DFT results

In2Si2O7 (Fd-3m) by SevenNet-0+D3(BJ) (machine-learned potential) -> atomic volume 9.7 A^3/atom; vs observed: In2Si2O7 (C2/m): volume 11.89 Å³/atom (300 K, diffraction)
ZrTi3O8 (Cmmm) by DFT (PBEsol) -> atomic volume 10.9 A^3/atom